Simulation summary

formula  space group  case  functional  remark  result  experiment
Mg2Hg6S5Se3  P3m1  -1.2% biaxial strain in the (11-20) plane  BEEF-vdW  -  volume 27.8 Å³ per atom  -
Mn5CoSn6  Immm, orthorhombic  -  DFT (r2SCAN)  -  density of states within about 0.4 eV of the Fermi level 0.528 states/eV per atom; spin polarisation near the Fermi level -7.12 %; largest spin moment on one atom 2.756 μB  -
BaSrHfS4  Cmcm, orthorhombic  -  SevenNet-0 (machine-learned potential)  -  highest zone-centre vibration of the computed cell 438.6 cm⁻¹; energy relative to the I4mm order 0.338 meV/atom  -
beta-Ga2Se3  Cc  +2% uniaxial strain along [001]  DFT-PBEsol  -  mean electron effective mass 0.12 electron masses  -
Cu3Mo13  Amm2, orthorhombic  sheared by +1.5% between the [100] and [001] axes  hybrid DFT (HSE06)  -  density of states within about 0.4 eV of the Fermi level 0.584 states/eV per atom  -
AgAuGa2Se8  P-1  -  DFT-PBEsol  -  density of states within about 0.4 eV of the Fermi level 0.374 states/eV per atom  -
CrPO4  Cmcm  at 15 GPa  r2SCAN0  -  largest spin moment on one atom 2.880 μB  CrPO4 (β, CrVO4 type, Cmcm) at ambient pressure: ordered moment = 2.5 μB (for Cr, neutron diffraction)
SnWS2Se2  P-3m1, trigonal  -  rev-vdW-DF2  -  volume 21.7 Å³ per atom  -
Mg2Zn3Se3Te2  Cm, monoclinic  -  hybrid DFT (HSE06)  -  computed band gap 2.35 eV  -
CF4  Cmc21  -  optB88-vdW  -  volume 10.9 Å³ per atom  CF4 (C2/c): volume = 13.32 Å³/atom (diffraction)
Na2ScSbTe4  P2/m, monoclinic  -  DFT (r2SCAN)  -  shear modulus (Hill average) 20.84 GPa; Young's modulus (Hill average) 51.72 GPa; Poisson's ratio (Hill average) 0.241; longitudinal speed of sound in a polycrystal 3.519 km/s; transverse speed of sound in a polycrystal 2.055 km/s  -
HgZnSeTe  P-4m2, tetragonal  -  r2SCAN0  -  computed smallest direct gap 1.535 eV  -
KScS2  P6_3/mmc, hexagonal  -  DFT-PBEsol  -  mean electron effective mass 0.67 electron masses  -
CsGaSe3  Cc, monoclinic  sheared by +3% between the [100] and [010] axes  DFT-PBEsol  -  hole mass (harmonic mean over directions) 1.286 m_e; energy relative to the unstrained cell 0.746 meV/atom; shear stress 0.246 GPa  -
Ga6NP4As  P3m1, trigonal  at 7.5 GPa  DFT (r2SCAN)  -  change in volume -6.858 %  -
LiAg3  Pm-3m  -  MS-PBEl  -  volume 16.4 Å³ per atom  -
SrAg2AuGa4  I4/mmm, tetragonal  ε_[001] = +3.6%, uniaxial  PET-OMat-S (machine-learned potential)  doubtful: it relaxed to a cell whose proportions differ from the given one's by over 8%  energy relative to the unstrained cell 2.685 meV/atom; uniaxial stress, positive in tension 0.899 GPa  -
V2Co4PtGeSi4  I4mm, tetragonal  -  PET-OMat-S (machine-learned potential)  -  volume 12.0 Å³ per atom  -
Fe6Cu3PdNi2  P4/mmm, tetragonal  -0.75% isotropic strain within the (001) plane  DFT (r2SCAN)  -  net magnetic moment 1.59 μB per atom  -
Mg2Ni10As3P  C2, monoclinic  -1.5% isotropic strain within the (010) plane  CHGNet 0.3.0 (machine-learned potential)  -  energy relative to the unstrained cell 1.549 meV/atom; mean in-plane stress, positive in tension -0.914 GPa  -
fluorite-type AuGa2  -  -  DFT (LDA)  -  computed band gap 0.00 eV  band gap = 0 eV (CaF2 type, a metal, no gap)
Ag2FeSnS4  Fmm2  +2% biaxial strain in the (001) plane, other dimensions held  HSEsol  -  computed band gap 1.30 eV  -
RbLiH2Br2Cl2  C2, monoclinic  ε_[010] = +1.2%, uniaxial  hybrid DFT (HSE06)  -  computed smallest direct gap 5.660 eV; hole mass (harmonic mean over directions) 1.750 m_e  -
PdHgIn4  Fd-3m  -  PET-MAD-S 1.6 (machine-learned potential)  -  bulk modulus 59 GPa  -